Computed values

formula  symmetry  case  functional  remark  result  expt.
FrCdCl3  P63/mmc  -  PET-MAD-S 1.6 (machine-learned potential)  without LO-TO splitting  top zone-centre optical mode 250 cm⁻¹  -
Ta2GeSi3  Amm2  -  MS-PBEl  -  mean atomic volume 14.9 Å3/atom  -
Mg4S2SeTe  Cm  -  PET-OMAD-S (machine-learned potential)  -  polycrystalline shear modulus in the Voigt-Reuss-Hill approximation 39.54 GPa; Young's modulus (Voigt–Reuss–Hill average) 97.71 GPa; Voigt-Reuss-Hill Poisson ratio ν_VRH 0.236; longitudinal acoustic velocity (polycrystalline average) 5.496 km s⁻¹; transverse sound velocity vt of the polycrystalline aggregate 3.232 km s⁻¹; Debye temperature (elastic) 391.8 K  -
In2Se2BrI  Cm  fixed In2Te2BrI cell  RS-DDH  -  calculated lowest direct bandgap 3.104 eV  -
GaZn5  P-3m1  -  vdW-DF3-opt2  -  formation enthalpy 0.04 eV per atom  -
Sc2InAl2N5  I4mm  -  r²SCAN  -  formation enthalpy -1.26 eV per atom  -
Ba2HfS2Se2  I4/mmm  ε_biax = -1.2% in the (001) plane  HSE06  -  lowest zone-center optical phonon frequency (negative if imaginary) 59.83 cm⁻¹  -
Zn4IrCu  I4/mmm  -  PBEsol  -  polycrystalline shear modulus in the Voigt-Reuss-Hill approximation 56.24 GPa; Young's modulus (Voigt–Reuss–Hill average) 146.1 GPa; Voigt-Reuss-Hill Poisson ratio ν_VRH 0.299  -
GaAlN2  Cm  +2.25% uniaxial strain along [100]  r²SCAN  -  longest N bond length in the first coordination shell 1.968 angstrom; average lateral strain -0.535 %  -
YRuAl  P-62m  -  HSE06  -  lowest zone-center optical phonon frequency (negative if imaginary) 91.89 cm⁻¹  -
Ba2SrCa3Mg6  C2/m  -  PBEsol  -  bulk modulus 21 GPa  -
Au2TiF6  P-31m  -  r2SCANh  -  calculated band gap Eg 1.77 eV  -
Zr3Sn  P63/mmc  -  HSEsol  -  mean atomic volume 21.6 Å3/atom  Zr3Sn (Pm-3n): volume 22.31 Å³/atom (diffraction)
Sc2InAlN4  P2/m  -  r²SCAN  -  mean atomic volume 11.0 Å3/atom  -
CoIrPt8  P4/m  -  SevenNet-0 (machine-learned potential)  -  transverse sound velocity vt of the polycrystalline aggregate 1.544 km s⁻¹; Debye temperature (elastic) 210.0 K  -
Ag2H6As2IBr  Pm  -  r2SCAN+D4  doubtful  orientationally averaged effective hole mass (harmonic average) 1.188 m_e  -
SrCaHf2O6  Imm2  -  PBEsol  -  transverse sound velocity vt of the polycrystalline aggregate 3.106 km s⁻¹; Debye temperature (elastic) 438.6 K  -
BaZnSi  P-6m2  -  PBEsol  doubtful  bulk resistivity at room temperature 122.5 μΩ·cm  -
TiMo3  Immm  -  LDA  -  mean atomic volume 15.1 Å3/atom  -
W8NbMo  P-1  -  r2SCAN+SOC  doubtful  electronic DOS in a window of about ±0.2 eV centered on the Fermi energy 0.400 states/eV per atom  -
MgLi2SnSe3Te  Cm  -  mTASK  -  calculated band gap Eg 2.41 eV  -
PtCu  Pmmn  -  r²SCAN  -  mass density 15.76 g/cc; mean distance to the closest neighbouring atom 2.565 angstrom; lattice parameter along the a axis 2.707 angstrom; b-axis lattice constant 3.792 angstrom; lattice parameter c 5.311 angstrom; average distance from the Cu site to its 12 nearest neighbors 2.667 angstrom  PtCu (rhombohedral mineral, R-3m): density 15.63 g/cm³ (calculated from X-ray cell)
GaAl4PAs4  Imm2  P = 1.5 GPa  PET-MAD-S 1.6 (machine-learned potential)  -  mean atomic volume 21.9 Å3/atom  -
WV2SiC4  P3m1  -  mBEEF  -  mean atomic volume 11.4 Å3/atom  -
Cu2CdGeS2Se2  Fmm2  -  PET-OMAD-S (machine-learned potential)  -  lowest zone-center optical phonon frequency (negative if imaginary) 49.45 cm⁻¹  -
LaY4Ta2O12  Cm  -  r2SCAN+D3(BJ)-ATM  -  enthalpy of mixing ΔH_mix from the C2/m end members La5Ta2O12 and Y5Ta2O12 16.18 meV/atom  -
YScCTe  P-3m1  -  AM05  -  mean atomic volume 19.6 Å3/atom  -
SrAg2AlGe  Imm2  -  optB88-vdW  doubtful: it includes the strain energy of another functional's geometry  formation enthalpy -0.32 eV per atom  -
CoCuTi2  Imm2  -  PBEsol+SOC  -  calculated band gap Eg 0.00 eV  -
Hg2Zn3S3Te2  R3m  -  PET-OMAD-S (machine-learned potential)  -  polycrystalline shear modulus in the Voigt-Reuss-Hill approximation 19.22 GPa; Young's modulus (Voigt–Reuss–Hill average) 51.57 GPa; elastic stiffness coefficient c11 75.55 GPa; elastic stiffness coefficient c12 41.64 GPa; elastic stiffness coefficient c13 37.51 GPa; elastic stiffness coefficient c33 109.1 GPa  -
ZnYPd2  P4/mmm  -  HSEsol  -  mean atomic volume 17.3 Å3/atom  -
Ca3Ir2Au  P4/mmm  -  rMS-RPBEl  doubtful: it includes the strain energy of another functional's geometry  formation enthalpy -0.11 eV per atom  -